MnP4O11 (P21/c): calculated and measured properties

Volume: calculated: r2SCAN+U 13.87 Å³/atom | measured: 13.73 Å³/atom (diffraction)